DFT results

| formula | space group | case | method | remark | result | measured |
|---|---|---|---|---|---|---|
| Ni16Mn6P7 | #225 | S atom occupying a P lattice site (site 1 of 2), site fraction 1/7 | DFT (PBEsol) | - | length of lattice vector a 10.84 angstrom; doped-site bond distance d_avg, averaged over the 8 nearest neighbours 2.184 angstrom; relative change in mean atomic volume -0.095 % | - |
| MoWS3Te | #44 | - | PBE+D3(BJ) | - | length of lattice vector a 3.235 angstrom; lattice parameter b 25.67 angstrom; lattice constant c 5.558 angstrom | - |
| Ga3InSe3S | #156 | I atom occupying a Se lattice site (site 1 of 3), site fraction 1/12 | PBE+D3(BJ) | - | length of lattice vector a 3.827 angstrom; lattice constant c 15.94 angstrom; doped-site bond distance d_avg, averaged over the 3 nearest neighbours 2.841 angstrom; relative change in mean atomic volume 1.851 % | - |
| vanadium diantimonide (VSb2) | #140 | - | DFT (PBEsol) | - | length of lattice vector a 6.517 angstrom; lattice constant c 5.514 angstrom; density ρ 8.352 g/cm^3; mean nearest-neighbour (NN) spacing 2.797 angstrom; smallest interatomic separation 2.757 angstrom | a = 6.54, c = 5.62 Å (CuAl2 type (C16)) |
| SrBa3S4 | #221 | Mg atom occupying a Sr lattice site, site fraction 1/4 | DFT (PBE) | - | length of lattice vector a 6.375 angstrom; doped-site bond distance d_avg, averaged over the 6 nearest neighbours 3.126 angstrom; relative change in mean atomic volume 0.460 % | - |
| GaAl3N2As2 | R3m | Si substituting for N (next to 3 Al and 1 Ga), 1 in 8 | DFT (PBEsol) | - | length of lattice vector a 3.558 angstrom; lattice constant c 36.51 angstrom; doped-site bond distance d_avg, averaged over the 4 nearest neighbours 2.328 angstrom; relative change in mean atomic volume 5.236 % | - |
| CuNa2LiSe2 | #187 | - | DFT (PBEsol) | - | length of lattice vector a 4.148 angstrom; lattice constant c 7.909 angstrom | - |
| AuCd3 | Pm-3m | - | DFT (PBEsol) | - | length of lattice vector a 4.249 angstrom; density ρ 11.56 g/cm^3; mean nearest-neighbour (NN) spacing 3.005 angstrom; smallest interatomic separation 3.005 angstrom | AuCd3 (Cu3P type, P63cm): density 10.88 g/cm³ (X-ray density, X-ray diffraction) |
| Sc4O3S3 | R32 | - | DFT (PBE) | - | length of lattice vector a 5.849 angstrom; lattice constant c 16.31 angstrom; density ρ 3.341 g/cm^3; mean nearest-neighbour (NN) spacing 2.266 angstrom; average distance from S to its 4 nearest neighbors 2.550 angstrom | - |
| YMg | #187 | - | DFT (r2SCAN) | - | length of lattice vector a 3.466 angstrom; lattice constant c 16.54 angstrom | - |
| Sn2S3Se | #8 | Cl atom occupying a S lattice site (site 5 of 6), with 16.7% chlorine | r2SCAN+D3(BJ) | - | length of lattice vector a 25.09 angstrom; lattice parameter b 3.732 angstrom; lattice constant c 6.484 angstrom; doped-site bond distance d_avg, averaged over the 3 nearest neighbours 2.776 angstrom; relative change in mean atomic volume 2.704 % | - |
| In7N2P5 | Cm | Ge substituting for P (site 2 of 5), 20% Ge | DFT (PBE) | doubtful: the k-mesh, or the interpolation on it, may be too coarse | length of lattice vector a 13.45 angstrom; lattice parameter b 3.963 angstrom; lattice constant c 12.36 angstrom; doped-site bond distance d_avg, averaged over the 4 nearest neighbours 2.695 angstrom; relative change in mean atomic volume 2.056 % | - |
| Al3GaN2P2 | #6 | - | DFT (PBE) | - | length of lattice vector a 5.709 angstrom; lattice parameter b 3.492 angstrom; lattice constant c 6.102 angstrom | - |
| TiZrSi4 | #13 | - | DFT (PBEsol) | - | length of lattice vector a 4.873 angstrom; lattice parameter b 8.721 angstrom; lattice constant c 4.873 angstrom | - |
| HfCaAs2 | #166 | -0.5% biaxial strain in the (0001) plane ({111} of the parent cubic lattice) | DFT (PBEsol) | - | length of lattice vector a 3.868 angstrom; lattice constant c 20.26 angstrom | - |
| Ga3InTe2Se2 | #156 | - | PBE+D3(BJ) | - | length of lattice vector a 3.999 angstrom; lattice constant c 16.36 angstrom | - |
| Sc2YN3 | #164 | Hf atom occupying an Y lattice site, site fraction 1/6 | DFT (PBEsol) | - | length of lattice vector a 3.243 angstrom; lattice constant c 15.84 angstrom; doped-site bond distance d_avg, averaged over the 6 nearest neighbours 2.233 angstrom; relative change in mean atomic volume -1.449 % | - |
| MgMnO3 | R-3 | - | DFT (PBEsol) | - | length of lattice vector a 4.927 angstrom; lattice constant c 13.67 angstrom | a = 4.945, c = 13.73 Å (ilmenite, 298 K) |
| GaInO3 | #155 | - | DFT (PBEsol) | - | length of lattice vector a 5.284 angstrom; lattice constant c 13.92 angstrom; density ρ 6.886 g/cm^3; mean nearest-neighbour (NN) spacing 2.031 angstrom; average distance from Ga to its 6 nearest neighbors 2.028 angstrom | - |
| TaSiC2 | #156 | Ga atom occupying a Si lattice site (site 1 of 2), site fraction 1/8 | DFT (r2SCAN) | - | length of lattice vector a 3.251 angstrom; lattice constant c 10.84 angstrom; doped-site bond distance d_avg, averaged over the 4 nearest neighbours 2.050 angstrom; relative change in mean atomic volume 1.133 % | - |
| InBNAs | #160 | - | DFT (PBEsol) | - | length of lattice vector a 3.452 angstrom; lattice constant c 17.18 angstrom; density ρ 6.029 g/cm^3; mean nearest-neighbour (NN) spacing 1.833 angstrom; smallest interatomic separation 1.517 angstrom | - |
| CaLi4N2 | #141 | - | DFT (PBEsol) | - | length of lattice vector a 3.738 angstrom; lattice constant c 25.31 angstrom | - |
| beta-gallium(III) selenide | #9 | - | DFT (r2SCAN) | - | length of lattice vector a 6.719 angstrom; lattice parameter b 11.81 angstrom; lattice constant c 6.690 angstrom | a = 6.66 Å (diffraction structure determination, on the paper's own axes) |
| silicon carbide (SiC) | #44 | Ga atom occupying a Si lattice site, 1-in-16 doping, with -3% equibiaxial strain parallel to (110) | DFT (PBEsol) | - | length of lattice vector a 2.990 angstrom; lattice parameter b 3.141 angstrom; lattice constant c 4.228 angstrom; relative change in mean atomic volume 0.794 % | - |
| nickel bromide (NiBr2) | #166 | - | PBE+D3(BJ) | - | length of lattice vector a 3.639 angstrom; lattice constant c 18.14 angstrom | a = 3.708 Å (CdCl2 type) |
| TaTiSi2 | #71 | As atom occupying a Si lattice site, (010) biaxial strain ε_∥ = +1% (ordered-cell indexing), 1 of 16 sublattice sites | DFT (PBE) | - | length of lattice vector a 3.607 angstrom; lattice parameter b 4.551 angstrom; lattice constant c 7.595 angstrom; doped-site bond distance d_avg, averaged over the 12 nearest neighbours 2.900 angstrom; relative change in mean atomic volume 1.061 % | - |
| Zn2MgO3 | #8 | Cu atom occupying a Zn lattice site (site 2 of 4), site fraction 1/12 | DFT (PBEsol) | - | length of lattice vector a 11.76 angstrom; lattice parameter b 3.254 angstrom; lattice constant c 7.654 angstrom; doped-site bond distance d_avg, averaged over the 4 nearest neighbours 1.982 angstrom; relative change in mean atomic volume -0.116 % | - |
| Al2Ga2Se3S | #156 | P atom occupying a Se lattice site (site 5 of 6), site fraction 1/18 | PBE+D3(BJ) | - | length of lattice vector a 3.716 angstrom; lattice constant c 31.38 angstrom; doped-site bond distance d_avg, averaged over the 3 nearest neighbours 2.308 angstrom; relative change in mean atomic volume -1.129 % | - |
| orthorhombic manganese phosphide | - | - | DFT (PBE) | - | length of lattice vector a 5.199 angstrom; lattice parameter b 3.171 angstrom; lattice constant c 5.852 angstrom; density ρ 5.914 g/cm^3; mean nearest-neighbour (NN) spacing 2.267 angstrom; smallest interatomic separation 2.267 angstrom | a = 5.251, b = 3.167, c = 5.91 Å (single crystal, 298 K, single-crystal X-ray diffraction, on the paper's own axes), density 5.706 g/cm³ (X-ray) |
| CaCdSi2O6 | C2/c | - | DFT (r2SCAN) | - | length of lattice vector a 10.09 angstrom; lattice parameter b 9.430 angstrom; lattice constant c 5.275 angstrom | - |
| Ga2Te5 | I4/m | Sn substituting for Ga, 1 in 8 | DFT (r2SCAN) | - | length of lattice vector a 8.146 angstrom; lattice constant c 7.019 angstrom; doped-site bond distance d_avg, averaged over the 4 nearest neighbours 2.907 angstrom; relative change in mean atomic volume 1.349 % | - |
| AlGa3O6 | #146 | Si atom occupying an Al lattice site, site fraction 1/4 | DFT (PBE) | - | length of lattice vector a 5.020 angstrom; lattice constant c 13.54 angstrom; doped-site bond distance d_avg, averaged over the 6 nearest neighbours 1.843 angstrom; relative change in mean atomic volume 1.030 % | - |